First-principles data

Crystal; Space group; Case; measured; Method; Calculated Eg (direct) [eV]
GaAl3N4; P3m1; -; Al0.75Ga0.25N (alloy, wurtzite, P63mc): band gap = 5.25 eV (film, 300 K, deep-UV photoluminescence); PW91; 3.235
Si2GeO6; C222; +2% biaxial strain in the (010) plane; -; HSE06@PBE; 6.588
MgCdSn2P4; I-4; +3% biaxial strain in the (001) plane; -; HSE06@PBE; 1.377
Y2O3; P21/m; +1.5% biaxial strain in the (010) plane, other dimensions held; unstrained Y2O3 (Ia-3): band gap = 5.6 eV (approximate value); DFT (PBEsol); 2.802
Ga3PAs2; I-4m2; on the lattice of Al3PAs2; -; r2SCAN0; 2.345
MgZn2O3; Cm; Cm order with 50% unlike pairs; MgZn2O3 (alloy, P63mc): band gap = 3.99 eV (film, optical transmission); HSE06@PBE; 3.388
Cd2TiGeO6; R3; on the lattice of Mg2TiGeO6; -; mBJ; 4.232
Pb2ZrTiO6; P4mm; -2.4% biaxial strain in the (001) plane; -; hybrid DFT (HSE06); 3.847